Relaxed structures from a DFT study of Cd on Ti's site in Pb2ZrTiO6 (R3m)

They can include metastable forms and reference structures, such as a clean host or a free molecule. Learned potentials proposed many of the starting structures, and made any amorphous part.

A periodic cell (CdO36Pb12Ti5Zr6, charge -2), relaxed in r2SCAN with forces of up to 0.21 eV/Å left:
60
Lattice="5.7339 -6.621 -4.7477 -2.867 8.2762 -4.7477 5.7339 6.621 4.7477" pbc="T T T"
O 3.257 0.022 -7.784
O 4.058 2.801 -7.791
Cd 2.875 1.643 -6.211
O 5.612 -1.689 -5.276
O 4.727 1.004 -5.269
O 2.521 3.586 -5.284
O 4.364 5.705 -5.279
O 7.22 5.917 -5.277
O 1.452 6.079 -5.183
Pb 5.76 3.205 -4.82
Pb 0.068 3.364 -4.824
Zr 8.606 4.9 -3.885
Zr 5.731 -0.041 -3.843
Zr 2.89 4.977 -3.845
O 6.973 8.73 -3
O 7.191 -1.063 -2.857
O 6.027 1.737 -2.862
O 1.248 4.265 -2.86
O 4.08 9.264 -2.858
O 3.112 -3.258 -2.801
O 4.104 -0.708 -2.837
O 0.223 1.722 -2.846
O 4.283 3.886 -2.847
O 7.011 4.279 -2.775
O 3.047 6.765 -2.842
O 1.358 8.871 -2.815
Pb 5.767 -3.37 -2.471
Pb 8.571 1.604 -2.474
Pb 2.828 1.654 -2.459
Pb -0.016 6.621 -2.469
Pb 5.802 6.653 -2.461
Ti 2.879 -1.675 -1.481
Ti 8.594 -1.661 -1.494
Ti -0.007 3.31 -1.495
Ti 5.719 3.319 -1.49
Ti 2.891 8.223 -1.476
O 2.619 0.003 -0.583
O 8.363 0.017 -0.606
O 4.399 2.234 -0.607
O 1.574 2.666 -0.636
O 4.41 7.579 -0.55
O 4.415 12.162 -0.594
O 10.155 2.339 -0.517
O 7.237 2.654 -0.532
O 7.141 6.956 -0.525
O 1.667 7.252 -0.455
O 2.651 9.885 -0.53
O 5.445 4.822 -0.446
Pb 5.74 -0.033 -0.058
Pb 2.839 4.974 -0.07
Pb 8.531 4.98 -0.067
Zr 2.899 1.668 0.849
Zr 8.566 1.672 0.854
Zr 5.718 6.602 0.903
O 3.066 3.402 1.882
O 7.122 5.486 1.894
O 4.09 5.898 1.914
O 4.296 10.512 1.908
Pb 5.746 3.304 2.293
Pb 5.733 6.609 4.715

A periodic cell (CdO36Pb12Ti5Zr6), relaxed in r2SCAN:
60
Lattice="5.7339 -6.621 -4.7477 -2.867 8.2762 -4.7477 5.7339 6.621 4.7477" pbc="T T T"
O 4.41 2.176 -7.832
Cd 3.022 1.732 -6.112
O 7.032 5.567 -5.364
O 4.333 0.313 -5.262
O 2.542 3.651 -5.346
O 4.217 5.913 -5.283
O 5.975 -1.755 -5.188
O 1.344 6.009 -5.076
Pb 3.057 -1.674 -4.852
Pb 0.161 3.253 -4.93
Pb 5.844 3.444 -4.795
Zr 8.594 5.005 -3.953
Zr 5.798 0.033 -3.852
Zr 2.85 4.999 -3.845
O 7.934 7.023 -3.17
O 7.337 8.416 -3.209
O 7.358 -0.848 -2.897
O 7.075 4.08 -2.852
O 4.363 -1.083 -2.818
O 5.65 1.722 -2.776
O 1.31 4.047 -2.842
O 4.351 4.08 -2.845
O 2.778 6.757 -2.761
O 1.647 9.197 -2.841
O 4.385 8.934 -2.718
Pb 5.814 -3.186 -2.519
Pb 8.771 1.709 -2.531
Pb 0.034 6.624 -2.475
Pb 3.031 1.743 -2.447
Pb 5.557 6.638 -2.396
Ti 2.952 -1.673 -1.513
Ti 8.599 -1.626 -1.52
Ti 5.784 3.337 -1.477
Ti 0.055 3.361 -1.493
Ti 2.861 8.298 -1.447
O 8.591 0.03 -0.654
O 2.961 0.09 -0.714
O 1.435 2.385 -0.616
O 4.292 2.546 -0.576
O 5.733 4.939 -0.518
O 1.326 7.611 -0.54
O 6.795 7.608 -0.542
O 4.23 12.584 -0.498
Pb 0.334 0.133 -0.385
O 7.139 2.46 -0.404
O 10.043 2.541 -0.449
O 4.065 7.334 -0.375
O 2.906 9.961 -0.406
Pb 2.887 4.974 -0.064
Pb 5.723 -0.059 -0.046
Zr 8.577 1.614 0.794
Zr 2.956 1.675 0.869
Zr 5.772 6.623 0.892
O 2.691 3.363 1.894
O 4.308 5.548 1.937
O 7.297 5.711 1.864
O 5.489 8.367 1.95
O 8.705 3.197 2.104
O 4.254 11.006 2.118
Pb 5.766 3.449 2.24

A periodic cell (CdO36Pb12Ti5Zr6, charge +2), relaxed in r2SCAN with forces of up to 0.19 eV/Å left:
60
Lattice="5.7339 -6.621 -4.7477 -2.867 8.2762 -4.7477 5.7339 6.621 4.7477" pbc="T T T"
O 4.43 2.048 -7.846
Cd 2.934 1.683 -6.163
O 7.129 5.536 -5.405
O 4.346 0.3 -5.345
O 4.281 6.03 -5.256
O 1.435 5.883 -5.173
O 5.968 -1.799 -5.115
O 3.144 3.549 -5.146
O -1.439 6.053 -5.087
Pb 3.075 -1.688 -4.901
Pb 5.636 3.534 -4.834
Zr 8.609 4.842 -4.013
Zr 5.757 0.055 -3.861
Zr 2.77 5.003 -3.841
O 7.134 7.133 -3.361
O 7.285 8.583 -3.168
O 7.311 -0.824 -2.855
O 4.34 -1.045 -2.834
O 5.513 1.837 -2.841
O 1.411 3.997 -2.758
O 7.217 4.023 -2.792
O 4.611 4.614 -2.825
O 2.822 6.816 -2.801
O 1.74 9.301 -2.827
O 4.602 8.693 -2.722
O -1.386 4.436 -2.649
Pb -0.065 6.553 -2.558
Pb 5.903 -3.11 -2.478
Pb 8.731 1.665 -2.525
Pb 2.987 1.632 -2.431
Pb 5.336 6.623 -2.187
Ti 2.917 -1.702 -1.507
Ti 8.63 -1.587 -1.479
Ti 5.83 3.33 -1.474
Ti 2.747 8.267 -1.487
Ti 0.057 3.351 -1.45
O 3.104 0.067 -0.666
O 8.686 0.095 -0.703
O 1.383 2.287 -0.572
O 4.25 2.664 -0.592
O 6.737 7.569 -0.603
O 10.003 2.584 -0.466
O 5.841 4.994 -0.529
O 4.085 7.22 -0.454
O 1.353 7.635 -0.51
O 3.191 9.899 -0.458
Pb 0.277 0.076 -0.36
O 7.064 2.408 -0.4
Pb 5.762 9.782 -0.154
Pb 5.76 -0.097 -0.146
Pb 2.845 4.93 -0.054
Zr 2.936 1.633 0.85
Zr 8.592 1.66 0.815
Zr 5.784 6.592 0.954
O 2.658 3.322 1.914
O 4.3 5.523 1.89
O 5.459 8.398 1.885
O 7.317 5.809 1.975
O 8.574 3.237 2.113
Pb 5.659 3.386 2.159

A periodic cell (CdO36Pb12Ti5Zr6, charge -1, atomic moments summing to 0.9 μB), relaxed in r2SCAN with forces of up to 0.14 eV/Å left:
60
Lattice="5.7339 -6.621 -4.7477 -2.867 8.2762 -4.7477 5.7339 6.621 4.7477" pbc="T T T"
O 3.362 0.04 -7.799
O 4.041 2.832 -7.781
Cd 2.869 1.652 -6.208
O 5.582 -1.671 -5.284
O 4.731 1.02 -5.272
O 2.466 3.603 -5.292
O 4.374 5.685 -5.28
O 7.236 5.949 -5.259
O 1.461 6.118 -5.166
Pb 5.765 3.231 -4.814
Pb 0.05 3.367 -4.828
Zr 8.616 4.905 -3.888
Zr 5.731 -0.037 -3.832
Zr 2.892 4.992 -3.848
O 6.963 8.682 -3.012
O 7.177 -1.08 -2.852
O 0.246 1.738 -2.85
O 6.032 1.747 -2.856
O 4.279 3.887 -2.853
O 1.224 4.322 -2.853
O 4.065 9.298 -2.85
O 3.149 -3.261 -2.794
O 4.099 -0.687 -2.826
O 7.013 4.319 -2.763
O 3.088 6.779 -2.841
O 1.337 8.829 -2.818
Pb 5.767 -3.35 -2.47
Pb 8.568 1.599 -2.482
Pb 5.781 6.637 -2.45
Pb 2.835 1.646 -2.449
Pb -0.007 6.617 -2.427
Ti 2.886 -1.67 -1.477
Ti 8.599 -1.658 -1.487
Ti -0.013 3.305 -1.492
Ti 5.716 3.322 -1.482
Ti 2.89 8.23 -1.467
O 2.591 0.008 -0.58
O 8.343 0.021 -0.606
O 4.401 2.238 -0.6
O 1.569 2.689 -0.63
O 4.433 12.137 -0.602
O 10.159 2.336 -0.514
O 7.239 2.675 -0.519
O 7.142 6.943 -0.534
O 1.666 7.251 -0.458
O 4.416 7.608 -0.542
O 2.627 9.895 -0.526
O 5.425 4.834 -0.447
Pb 5.739 -0.017 -0.068
Pb 2.843 4.961 -0.071
Pb 8.531 4.963 -0.075
Zr 2.891 1.671 0.852
Zr 8.565 1.667 0.864
Zr 5.715 6.604 0.905
O 3.086 3.4 1.892
O 7.118 5.479 1.893
O 4.082 5.918 1.921
O 4.294 10.507 1.902
Pb 5.748 3.311 2.288
Pb 5.74 6.623 4.699

A periodic cell (CdO36Pb12Ti5Zr6, charge +1, atomic moments summing to 0.9 μB), relaxed in r2SCAN with forces of up to 0.29 eV/Å left:
60
Lattice="5.7339 -6.621 -4.7477 -2.867 8.2762 -4.7477 5.7339 6.621 4.7477" pbc="T T T"
O 4.435 2.032 -7.858
Cd 3.019 1.674 -6.154
O 4.365 0.285 -5.313
O 2.686 3.598 -5.296
O 7.09 5.552 -5.347
O 4.278 5.928 -5.227
O 6.004 -1.783 -5.136
O 1.394 5.974 -5.127
Pb 0.2 3.191 -4.957
Pb 3.069 -1.672 -4.925
Pb 5.733 3.504 -4.764
Zr 5.79 0.021 -3.852
Zr 2.81 4.982 -3.834
O 7.427 7.342 -3.363
O 7.317 8.784 -3.116
O 7.112 4.074 -2.856
O 4.332 -1.069 -2.843
O 7.336 -0.845 -2.831
O 5.573 1.741 -2.795
O 1.323 4.032 -2.81
O 4.409 4.199 -2.834
O 2.798 6.763 -2.769
O 1.706 9.236 -2.836
O 4.486 8.81 -2.748
O -1.455 4.481 -2.589
Pb 5.858 -3.163 -2.484
Pb 8.746 1.648 -2.505
Pb -0.007 6.54 -2.524
Pb 3.024 1.675 -2.434
Pb 5.445 6.629 -2.322
Ti 2.944 -1.68 -1.52
Ti 8.619 -1.606 -1.475
Ti 0.062 3.341 -1.453
Ti 5.771 3.327 -1.48
Ti 2.81 8.243 -1.453
O 3.038 0.093 -0.701
O 8.678 0.06 -0.652
O 1.398 2.335 -0.573
O 4.252 2.594 -0.559
O 6.804 7.572 -0.564
O 9.982 2.628 -0.482
O 5.758 4.947 -0.517
O 1.357 7.624 -0.497
Pb 0.308 0.061 -0.406
O 7.071 2.426 -0.432
O 4.087 7.271 -0.414
O 3.083 9.905 -0.444
O 4.25 12.652 -0.397
Pb 5.735 -0.07 -0.075
Pb 2.876 4.92 -0.047
Zr 2.908 11.471 0.727
Zr 8.56 1.688 0.808
Zr 2.941 1.628 0.883
Zr 5.769 6.615 0.909
O 2.669 3.321 1.929
O 4.304 5.52 1.928
O 7.274 5.768 1.943
O 5.465 8.378 1.932
O 8.603 3.239 2.125
Pb 5.7 3.434 2.194

A periodic cell (CdO36Pb12Ti5Zr6, charge +2), relaxed in r2SCAN with forces of up to 0.28 eV/Å left:
60
Lattice="5.7339 -6.621 -4.7477 -2.867 8.2762 -4.7477 5.7339 6.621 4.7477" pbc="T T T"
O 3.984 2.877 -7.886
O 3.718 -0.063 -7.716
Cd 2.912 1.613 -6.227
O 4.928 1.07 -5.373
O 5.385 -1.609 -5.345
O 4.339 5.728 -5.306
O 2.486 3.568 -5.244
O 7.201 5.952 -5.181
O 1.397 6.155 -5.2
Pb 0.09 3.487 -5.004
Pb 5.763 3.329 -4.862
Zr 8.64 4.864 -3.904
Zr 2.898 5.032 -3.881
Zr 5.7 -0.07 -3.813
O 6.952 8.7 -2.98
O 7.192 -1.138 -2.937
O 5.989 1.754 -2.865
O 1.026 4.705 -2.909
O 3.177 6.81 -2.903
O 3.071 -3.304 -2.761
O 4.069 -0.689 -2.847
O 4.207 3.91 -2.828
O 1.091 8.495 -2.782
O 3.99 9.304 -2.816
O 0.366 1.793 -2.732
O 7.022 4.341 -2.732
Pb 5.7 -3.382 -2.521
Pb 8.525 1.618 -2.544
Pb 2.87 1.705 -2.501
Pb 5.784 6.568 -2.5
Pb 0.091 6.558 -2.277
Ti 2.832 -1.626 -1.503
Ti -0.112 3.334 -1.541
Ti 5.665 3.254 -1.504
Ti 3.021 8.22 -1.516
Ti 8.613 -1.656 -1.428
O 8.327 0.024 -0.613
O 2.51 0.093 -0.649
O 4.435 2.172 -0.57
O 1.774 3.118 -0.644
O 1.807 6.758 -0.586
O 4.366 12.141 -0.629
O 10.226 2.344 -0.454
O 7.171 2.728 -0.489
O 7.129 6.896 -0.541
O 4.425 7.696 -0.497
O 2.518 9.761 -0.45
O 5.053 4.864 -0.439
Pb 5.753 -0.097 -0.143
Pb 8.511 4.939 -0.143
Pb 2.892 4.916 0.136
Zr 2.883 1.598 0.841
Zr 8.562 1.643 0.863
Zr 5.745 6.707 0.924
O 3.146 3.394 1.854
O 7.057 5.469 1.87
O 4.047 5.945 1.879
O 4.23 10.375 1.927
Pb 5.799 3.391 2.183
Pb 5.719 6.614 4.67

A periodic cell (CdO36Pb12Ti5Zr6), relaxed in r2SCAN with forces of up to 0.28 eV/Å left:
60
Lattice="5.7339 -6.621 -4.7477 -2.867 8.2762 -4.7477 5.7339 6.621 4.7477" pbc="T T T"
O 1.861 3.262 -7.719
Pb 2.909 5.04 -6.967
Cd 2.87 1.672 -6.247
O 6.944 5.487 -5.384
O 3.253 3.63 -5.318
O 1.329 5.611 -5.298
O 4.122 6.129 -5.323
O 6.071 -1.778 -5.25
O 4.314 0.363 -5.174
Pb 2.972 -1.634 -4.904
Pb 5.7 3.348 -4.857
Zr 5.84 -0.002 -3.861
Zr 8.544 4.963 -3.904
Zr 2.845 4.996 -3.784
O 8.094 6.716 -3.073
O -1.244 8.607 -3.089
O 7.902 -3.335 -2.868
O 4.642 -1.465 -2.875
O 7.506 -0.659 -2.852
O 1.741 -0.629 -2.876
O 1.421 3.907 -2.875
O 7.159 3.886 -2.843
O 4.45 4.202 -2.837
O -1.334 4.338 -2.808
O 2.697 6.796 -2.845
O 1.622 9.325 -2.838
O 5.519 1.633 -2.74
O 4.455 8.927 -2.741
Pb 2.927 1.668 -2.509
Pb 8.65 1.789 -2.525
Pb 5.723 6.639 -2.458
Pb -0.049 6.575 -2.448
Ti 2.815 -1.697 -1.497
Ti 8.62 -1.54 -1.468
Ti 0.033 3.301 -1.49
Ti 5.74 3.325 -1.474
Ti 2.871 8.244 -1.458
O 3.211 0.019 -0.692
O 1.341 2.223 -0.645
O 9.9 2.717 -0.622
O 7.072 2.362 -0.486
O 4.218 2.663 -0.506
O 5.862 4.935 -0.52
O 1.34 7.6 -0.533
O 6.743 7.626 -0.547
O 3.059 9.916 -0.52
O 4.22 12.656 -0.499
O 8.846 -0.018 -0.429
O 4.054 7.252 -0.42
Pb 0.041 0.02 -0.101
Pb 5.744 0.045 -0.086
Pb 2.892 4.979 -0.083
Pb 5.697 9.847 -0.087
Zr 2.862 1.609 0.812
Zr 8.599 1.763 0.874
Zr 5.761 6.588 0.904
O 8.285 3.459 1.93
O 4.333 5.419 1.927
O 5.434 8.357 1.877
Pb 5.699 3.233 2.236

A periodic cell (CdO36Pb12Ti5Zr6, charge +2), relaxed in HSE06 with forces of up to 0.12 eV/Å left:
60
Lattice="5.7339 -6.621 -4.7477 -2.867 8.2762 -4.7477 5.7339 6.621 4.7477" pbc="T T T"
O 4.424 2.071 -7.845
Cd 2.938 1.711 -6.143
O 7.133 5.573 -5.412
O 4.34 0.315 -5.337
O 4.282 6.041 -5.298
O 1.436 5.878 -5.191
O 5.929 -1.814 -5.137
O 3.157 3.554 -5.113
Pb 3.106 -1.685 -4.842
Pb 5.622 3.565 -4.79
Zr 8.608 4.803 -4.025
Zr 5.749 0.08 -3.85
Zr 2.75 5.01 -3.831
O 7.146 7.162 -3.302
O 7.286 8.582 -3.166
O 7.305 -0.827 -2.879
O 5.522 1.856 -2.862
O 4.342 -1.022 -2.833
O 1.401 4.005 -2.761
O 7.199 4.034 -2.814
O 4.608 4.711 -2.835
O 2.749 6.831 -2.83
O 4.601 8.654 -2.786
O 1.728 9.295 -2.835
O -1.384 4.392 -2.696
Pb 8.763 1.665 -2.49
Pb -0.095 6.532 -2.526
Pb 5.918 -3.079 -2.443
Pb 3.001 1.62 -2.399
Pb 5.362 6.645 -2.171
Ti 2.909 -1.718 -1.484
Ti 8.631 -1.57 -1.486
Ti 5.85 3.328 -1.451
Ti 2.71 8.242 -1.505
Ti 0.066 3.342 -1.435
O 3.079 0.046 -0.663
O 8.688 0.08 -0.713
O 1.391 2.292 -0.584
O 4.267 2.651 -0.615
O 6.742 7.572 -0.585
O 10.018 2.542 -0.491
O 5.848 4.976 -0.532
O 4.091 7.217 -0.506
O 1.361 7.599 -0.529
O 3.154 9.887 -0.484
O 7.087 2.418 -0.422
O 4.299 12.642 -0.374
Pb 0.292 0.09 -0.331
Pb 5.753 -0.098 -0.109
Pb 5.75 9.755 -0.096
Pb 2.848 4.934 -0.025
Zr 8.598 1.659 0.828
Zr 2.94 1.626 0.858
Zr 5.802 6.571 0.949
O 2.687 3.326 1.888
O 4.291 5.545 1.873
O 5.478 8.374 1.874
O 7.316 5.776 1.959
O 8.602 3.239 2.078
Pb 5.628 3.405 2.191

A periodic cell (CdO36Pb12Ti5Zr6), relaxed in HSE06 with forces of up to 0.14 eV/Å left:
60
Lattice="5.7339 -6.621 -4.7477 -2.867 8.2762 -4.7477 5.7339 6.621 4.7477" pbc="T T T"
O 4.402 2.209 -7.831
Cd 3.022 1.729 -6.125
O 7.031 5.6 -5.377
O 4.348 0.345 -5.256
O 2.556 3.629 -5.324
O 4.223 5.906 -5.293
O 5.935 -1.772 -5.195
O 1.342 5.987 -5.118
Pb 0.173 3.233 -4.885
Pb 3.074 -1.654 -4.805
Pb 5.822 3.459 -4.75
Pb 2.854 8.217 -4.745
Zr 8.598 4.979 -3.962
Zr 5.799 0.05 -3.835
Zr 2.845 4.987 -3.83
O 7.934 7.026 -3.165
O 7.342 8.384 -3.216
O 7.34 -0.865 -2.898
O 4.346 4.084 -2.859
O 7.062 4.093 -2.871
O 1.63 9.167 -2.855
O 4.348 -1.058 -2.825
O 5.657 1.736 -2.795
O 1.304 4.058 -2.838
O 2.778 6.757 -2.786
O 4.37 8.939 -2.761
Pb 5.819 -3.178 -2.458
Pb 8.806 1.712 -2.502
Pb 3.04 1.73 -2.421
Pb 0.027 6.622 -2.431
Pb 5.584 6.654 -2.386
Ti 2.953 -1.67 -1.498
Ti 8.594 -1.615 -1.511
Ti 5.786 3.346 -1.465
Ti 0.069 3.357 -1.472
Ti 2.855 8.283 -1.441
O 8.58 0.023 -0.665
O 2.953 0.072 -0.704
O 1.44 2.388 -0.626
O 4.302 2.54 -0.59
O 1.352 7.569 -0.551
O 10.054 2.505 -0.484
O 5.719 4.924 -0.528
O 6.811 7.595 -0.542
O 4.227 12.57 -0.524
O 7.147 2.477 -0.428
O 4.076 7.36 -0.415
O 2.886 9.965 -0.441
Pb 0.327 0.139 -0.344
Pb 2.891 4.979 -0.021
Zr 8.552 1.634 0.788
Zr 2.96 1.677 0.879
Zr 5.784 6.623 0.888
O 2.713 3.374 1.873
O 4.29 5.585 1.918
O 7.287 5.703 1.853
O 5.507 8.362 1.929
O 8.71 3.21 2.061
O 4.247 10.987 2.082
Pb 5.753 3.457 2.268

A periodic cell (CdO36Pb12Ti5Zr6, charge -1, net moment 1 μB), relaxed in HSE06 with forces of up to 0.15 eV/Å left:
60
Lattice="5.7339 -6.621 -4.7477 -2.867 8.2762 -4.7477 5.7339 6.621 4.7477" pbc="T T T"
O 3.464 -0.008 -7.766
O 4.035 2.81 -7.803
Cd 2.879 1.652 -6.209
O 5.602 -1.665 -5.321
O 4.739 0.949 -5.323
O 4.352 5.754 -5.282
O 2.563 3.591 -5.246
O 7.215 5.921 -5.25
O 1.431 6.067 -5.216
Pb 5.771 3.235 -4.755
Pb 0.085 3.407 -4.807
Zr 8.63 4.866 -3.895
Zr 5.738 -0.053 -3.808
Zr 2.915 5.013 -3.84
O 6.988 8.737 -3.009
O 7.225 -1.016 -2.863
O 4.118 -0.735 -2.854
O 5.96 1.742 -2.883
O 0.239 1.776 -2.876
O 1.175 4.444 -2.87
O 3.059 6.789 -2.858
O 4.057 9.251 -2.878
O 3.056 -3.259 -2.826
O 4.287 3.949 -2.831
O 7.036 4.267 -2.801
O 1.256 8.754 -2.836
Pb 8.537 1.58 -2.454
Pb 5.759 -3.37 -2.427
Pb 2.851 1.638 -2.4
Pb 5.787 6.66 -2.437
Pb -0.001 6.591 -2.331
Ti 2.88 -1.665 -1.476
Ti 8.612 -1.658 -1.466
Ti -0.047 3.29 -1.493
Ti 5.718 3.335 -1.463
Ti 2.9 8.21 -1.471
O 1.538 2.661 -0.665
O 2.643 0.019 -0.615
O 8.408 0.016 -0.616
O 4.377 2.292 -0.589
O 7.217 2.609 -0.561
O 4.368 7.556 -0.551
O 2.666 9.888 -0.556
O 4.394 12.192 -0.631
O 10.14 2.367 -0.534
O 5.511 4.829 -0.452
O 7.113 7.006 -0.542
O 1.638 7.241 -0.516
Pb 0.01 -0.002 -0.011
Pb 5.714 -0.03 -0.022
Pb 2.875 4.969 -0.005
Pb 8.502 4.978 -0.025
Zr 2.869 1.674 0.852
Zr 8.549 1.664 0.864
Zr 5.727 6.637 0.912
O 3.027 3.385 1.904
O 7.136 5.539 1.878
O 4.132 5.863 1.914
O 4.293 10.485 1.881
Pb 5.778 3.355 2.301

A periodic cell (CdO36Pb12Ti5Zr6, charge -2), relaxed in HSE06:
60
Lattice="5.7339 -6.621 -4.7477 -2.867 8.2762 -4.7477 5.7339 6.621 4.7477" pbc="T T T"
O 3.155 0.014 -7.785
O 4.103 2.73 -7.79
Pb 2.918 4.881 -7.17
Cd 2.879 1.645 -6.201
O 5.682 -1.694 -5.294
O 4.691 0.929 -5.279
O 2.616 3.585 -5.288
O 4.341 5.767 -5.293
O 7.202 5.868 -5.313
O 1.421 6.015 -5.212
Pb 5.758 3.172 -4.759
Pb 0.088 3.383 -4.758
Pb 2.863 8.248 -4.741
Pb 8.602 8.262 -4.734
Zr 8.602 4.883 -3.889
Zr 5.723 -0.059 -3.833
Zr 2.904 4.975 -3.833
O 7.01 8.801 -3.002
O 7.226 -1.006 -2.865
O 4.127 -0.77 -2.852
O 0.154 1.735 -2.87
O 5.966 1.72 -2.878
O 4.322 3.93 -2.865
O 1.294 4.214 -2.873
O 2.997 6.766 -2.859
O 4.114 9.204 -2.888
O 3.027 -3.244 -2.829
O 7.033 4.206 -2.811
O 1.39 8.912 -2.843
Pb 8.54 1.583 -2.446
Pb 2.812 1.664 -2.406
Pb -0.044 6.619 -2.421
Pb 5.838 6.703 -2.437
Ti 2.883 -1.673 -1.47
Ti 8.596 -1.667 -1.483
Ti -0.02 3.308 -1.484
Ti 5.721 3.331 -1.486
Ti 2.887 8.215 -1.475
O 2.686 0.003 -0.6
O 8.438 0.017 -0.622
O 4.359 2.302 -0.627
O 1.531 2.605 -0.647
O 7.211 2.59 -0.568
O 4.375 7.521 -0.578
O 2.725 9.893 -0.564
O 4.38 12.225 -0.604
O 10.12 2.395 -0.546
O 5.524 4.823 -0.471
O 7.107 7.021 -0.529
O 1.639 7.305 -0.482
Pb 2.845 4.979 -0.007
Pb 8.502 4.999 0
Zr 2.908 1.672 0.849
Zr 8.557 1.684 0.852
Zr 5.707 6.618 0.91
O 2.986 3.403 1.872
O 7.139 5.547 1.88
O 4.113 5.839 1.888
O 4.349 10.583 1.884
Pb 5.759 3.314 2.326

A periodic cell (CdO36Pb12Ti5Zr6, charge -1, net moment 1 μB), relaxed in HSE06 with forces of up to 0.10 eV/Å left:
60
Lattice="5.7339 -6.621 -4.7477 -2.867 8.2762 -4.7477 5.7339 6.621 4.7477" pbc="T T T"
O 3.271 0.033 -7.805
O 4.058 2.766 -7.795
Cd 2.858 1.629 -6.228
O 5.658 -1.703 -5.265
O 4.701 0.969 -5.268
O 2.576 3.576 -5.314
O 4.374 5.724 -5.301
O 7.223 5.91 -5.315
O 1.435 6.056 -5.166
Pb 5.723 3.203 -4.788
Pb 0.055 3.377 -4.775
Pb 2.881 8.218 -4.776
Zr 8.609 4.918 -3.885
Zr 5.728 -0.032 -3.827
Zr 2.884 4.94 -3.849
O 6.849 8.572 -2.985
O 7.22 -1.012 -2.866
O 0.175 1.721 -2.861
O 6.046 1.775 -2.876
O 4.278 3.848 -2.885
O 1.279 4.231 -2.855
O 3.249 6.746 -2.868
O 4.05 9.31 -2.888
O 3.096 -3.288 -2.81
O 4.148 -0.747 -2.82
O 6.936 4.449 -2.79
O 1.383 8.827 -2.842
Pb 5.804 -3.356 -2.46
Pb 8.577 1.536 -2.472
Pb 2.785 1.662 -2.42
Pb -0.057 6.605 -2.433
Pb 5.769 6.615 -2.333
Ti 2.902 -1.675 -1.46
Ti 8.599 -1.677 -1.483
Ti -0.021 3.307 -1.463
Ti 5.691 3.303 -1.478
Ti 2.882 8.259 -1.471
O 2.646 -0.011 -0.59
O 8.383 0.027 -0.64
O 4.382 2.28 -0.606
O 1.546 2.616 -0.639
O 7.222 2.666 -0.554
O 7.115 6.938 -0.574
O 4.441 7.584 -0.603
O 4.396 12.2 -0.611
O 10.153 2.353 -0.496
O 5.42 4.853 -0.513
O 1.685 7.282 -0.498
O 2.704 9.88 -0.521
Pb 8.556 4.942 -0.014
Pb 2.825 4.96 -0.038
Zr 8.532 1.658 0.849
Zr 2.902 1.649 0.865
Zr 5.714 6.6 0.92
O 3.012 3.384 1.875
O 7.149 5.518 1.866
O 4.11 5.868 1.887
O 4.302 10.565 1.922
Pb 5.774 3.327 2.297
Pb 5.757 6.583 4.717

A periodic cell (CdO36Pb12Ti5Zr6, charge +1, net moment 1 μB), relaxed in HSE06 with forces of up to 0.14 eV/Å left:
60
Lattice="5.7339 -6.621 -4.7477 -2.867 8.2762 -4.7477 5.7339 6.621 4.7477" pbc="T T T"
O 4.408 2.065 -7.859
Cd 3.032 1.698 -6.127
O 4.384 0.304 -5.311
O 2.674 3.606 -5.275
O 7.113 5.613 -5.344
O 4.291 5.909 -5.237
O 1.392 5.964 -5.157
O 5.944 -1.809 -5.145
Pb 3.094 -1.654 -4.866
Pb 0.224 3.158 -4.91
Pb 2.901 8.214 -4.769
Pb 5.723 3.516 -4.712
Zr 5.793 0.025 -3.833
Zr 2.813 4.973 -3.811
O 7.408 7.466 -3.305
O 7.284 8.841 -3.111
O 7.095 4.096 -2.881
O 4.306 -1.026 -2.841
O 7.314 -0.896 -2.834
O 5.609 1.747 -2.824
O 1.311 4.048 -2.809
O 4.396 4.175 -2.844
O 2.808 6.759 -2.794
O 4.473 8.814 -2.822
O 1.683 9.178 -2.849
O -1.45 4.441 -2.64
Pb 8.787 1.658 -2.466
Pb -0.025 6.504 -2.499
Pb 5.87 -3.142 -2.419
Pb 3.048 1.669 -2.417
Pb 5.456 6.67 -2.294
Ti 2.942 -1.692 -1.5
Ti 8.617 -1.597 -1.457
Ti 5.769 3.337 -1.471
Ti 2.779 8.213 -1.462
Ti 0.071 3.333 -1.441
O 8.653 0.047 -0.664
O 2.983 0.073 -0.702
O 1.403 2.343 -0.582
O 4.274 2.556 -0.574
O 7.085 2.449 -0.471
O 9.983 2.581 -0.53
O 5.739 4.937 -0.532
O 4.124 7.289 -0.48
O 1.397 7.537 -0.508
O 6.826 7.574 -0.54
O 3.033 9.884 -0.48
Pb 0.348 0.072 -0.397
O 4.245 12.622 -0.42
Pb 2.875 4.916 0.002
Zr 2.917 11.417 0.706
Zr 8.537 1.726 0.804
Zr 2.945 1.611 0.889
Zr 5.773 6.604 0.897
O 2.734 3.316 1.908
O 4.279 5.556 1.911
O 7.245 5.738 1.927
O 5.492 8.361 1.915
O 8.621 3.277 2.076
Pb 5.666 3.479 2.22
